Calculated properties

When tetragonal ZnMgTe2 (No. 115) is calculated with DFT-PBEsol, the bulk modulus is 43 GPa. When CdHgSe2 (P-4m2) is calculated with DFT-PBEsol, the bulk modulus is 52 GPa. We ran DFT-PBEsol on tetragonal Zr2VN3 (No. 139) (remark: not the ground state) and found that its bulk modulus is 249 GPa. We ran DFT-PBEsol on B19 AuCd (Pmma) and found that its bulk modulus is 118 GPa. When tetragonal Al5RhW2 (No. 123) is calculated with DFT-PBEsol, the bulk modulus is 173 GPa. When hexagonal PdLi (No. 187) is calculated with PET-OMAD-S (machine-learned potential), the bulk modulus is 92 GPa. Experiment gives PbTe (Fm-3m) a bulk modulus of 41.1 GPa (NaCl type, single crystal, 298 K, ultrasonic). When B1 lead(II) telluride is calculated with DFT-PBEsol, the bulk modulus is 45 GPa. When tetragonal platinum monosulfide (at 2.5 GPa) is calculated with PET-OMAD-S (machine-learned potential), the bulk modulus is 147 GPa. We ran PET-OMAD-S (machine-learned potential) on cubic Ge5C3 (No. 215) and found that its bulk modulus is 132 GPa. Measurements on HfC (Fm-3m) find a bulk modulus of 243 GPa (rock salt, single crystal, from measured single-crystal elastic constants). We ran DFT-PBEsol on NaCl-type hafnium monocarbide and found that its bulk modulus is 255 GPa. When Ca3GeN (Pm-3m) is calculated with DFT-r2SCAN, the bulk modulus is 61 GPa. When tetragonal AlRhWNb (No. 99) is calculated with DFT-PBEsol, the bulk modulus is 217 GPa. We ran DFT (LDA) on trigonal Hg2SSe (No. 156) and found that its bulk modulus is 61 GPa. We ran PET-OMAD-S (machine-learned potential) on HfSnSe4 (I-4) and found that its bulk modulus is 13 GPa. When cubic InB3N4 (No. 215) is calculated with DFT-PBEsol, the bulk modulus is 278 GPa. We ran PBEsol+D3 on rhombohedral Ca2AsBr (No. 166) and found that its bulk modulus is 40 GPa. When CdInGaTe4 (I-4) is calculated with DFT (LDA), the bulk modulus is 35 GPa. When tetragonal GaBP2 (No. 115) is calculated with DFT-PBEsol, the bulk modulus is 117 GPa. We ran PET-MAD-S 1.6 (machine-learned potential) on trigonal Al2Nb4CN (No. 164) and found that its bulk modulus is 179 GPa. We ran DFT-PBEsol on rhombohedral calcium nitride hydride (No. 166) and found that its bulk modulus is 56 GPa. We ran DFT-PBEsol on LaVBN (P4/nmm) and found that its bulk modulus is 154 GPa. When TiNb2Al (P4/mmm) is calculated with DFT-PBEsol, the bulk modulus is 151 GPa. When MgF2 (P42/mnm) is measured, the bulk modulus is 99.6 GPa (rutile, isothermal, converted from adiabatic, ultrasonic). We ran DFT-PBEsol on rutile magnesium fluoride (No. 136) and found that its bulk modulus is 98 GPa. In the lab, TiNbAlC (alloy, P63/mmc) shows a bulk modulus of 183 GPa (synchrotron XRD in diamond anvil cell). When TiNbAlC (P-6m2) is calculated with SevenNet-l3i5 (machine-learned potential), the bulk modulus is 151 GPa.